DFT results

The (110) surface plane of ZnBe₃Se₄ in P-43m, no. 215 was studied in DFT (r2SCAN), where its γ_surf equals 0.50 J/m2.

Within RPBE, the (001) surface plane of Ta₃Ag in C2/m, no. 12 (slab: large) is found to have an O adsorption energy (RPBE) of -0.39 eV.

Within hybrid DFT (HSE06), NaRuO₄ in I4₁/a, no. 88 is found to have a calculated direct band gap of 1.84 eV, a density of 3.66 g cm⁻³ and an energy relative to competing phases of 90 meV/atom.

Within DFT-PBEsol, Ni(NO3)2 in P-1 is found to have a density of 2.53 g cm⁻³ and an energy relative to competing phases of 23 meV/atom.

Within DFT (r2SCAN), K₄SnSe₄ in Pnma, no. 62 is found to have an E_form of -1.21 eV atom⁻¹.

Within hybrid DFT (HSE06), Cs2MgSiTe4 in I-42m is found to have a calculated energy band gap of 2.24 eV.

SmNiSn in Pnma, no. 62 was studied in DFT (r2SCAN), where its bulk modulus B equals 90 GPa.

SnSeS in R3m, no. 160 was studied in HSE06+D3, where its calculated direct band gap equals 1.55 eV, its calculated band gap including spin-orbit coupling equals 1.14 eV, its density equals 5.39 g cm⁻³ and its energy relative to competing phases equals 21 meV/atom. Experiment gives SnSeS (alloy, P-3m1) a band gap of 1.59 eV (nanostructure, diffuse reflectance).

Within DFT (r2SCAN), Ag₁₁V₁₂IF₇₂ in P2/m, no. 10 is found to have a V/N of 14.8 A^3/atom.

MgHg(SH)SCl in P2₁/m, no. 11 was studied in HSE06+D3, where its E_form equals -0.88 eV atom⁻¹.

Ba₄SbI₅ in C2/m, no. 12 was studied in HSEsol, where its E_form equals -1.84 eV atom⁻¹.

Within DFT (r2SCAN), the (102) surface plane of CaAu in Pnma, no. 62 is found to have a γ_surf of 0.73 J/m2.